Simulation summary

Experiment gives AgInTe2 (I-42d) a volume of 33.02 Å³/atom (diffraction). AgInTe₂ in P4̄m2, tetragonal was studied in AM05, where its volume per atom equals 33 Å³ per atom.

the (110) RuPtAuCu surface in Pmm2, orthorhombic (6.7 Å film) was studied in DFT (PBE), where its surface energy γ equals 1.4 J/m².

Within DFT (LDA), the neutral O vacancy in InLiO in Cmmm, orthorhombic (under -0.8% of biaxial strain in the (110) plane (on the ordered crystal's own axes), 24-atom cell, from the pure elements) is found to have an E_f of 2.5 eV.

A neutral vanadium-on-Fe antisite in V₂FePd in P4/mmm, tetragonal (32-atom cell, from the pure elements) was studied in PW91 (remark: doubtful: it includes the strain energy of another functional's geometry), where its E_f equals 0.6 eV.

Within DFT (r2SCAN), a neutral Al-on-In antisite (site 2 of 2) in In2Ga3AlN6 in P3m1 (36-atom cell) is found to have a mean radial displacement of the defect's first coordination shell (positive outward) of -0.210 Å and a largest atomic shift in the host crystal of 0.241 Å.

Within DFT (PBEsol), the (100) CsCuCl₂Br surface in Cmcm, orthorhombic (7.2 Å film) is found to have a net spin moment of 0.2 μB/atom.

Within DFT (PBE), an As atom occupying a Se lattice site in Cd₂Hg₂SeTe₃ in P3m1, trigonal (1 in 4) (remark: doubtful: it includes the strain energy of another functional's geometry) is found to have a substitution energy E_sub of 1.1 eV.

The neutral Hf vacancy in BaSrHfTiO₆ in F4̄3m, cubic (40-atom cell, from the pure elements) was studied in DFT (PBE), where its E_f equals 15.1 eV.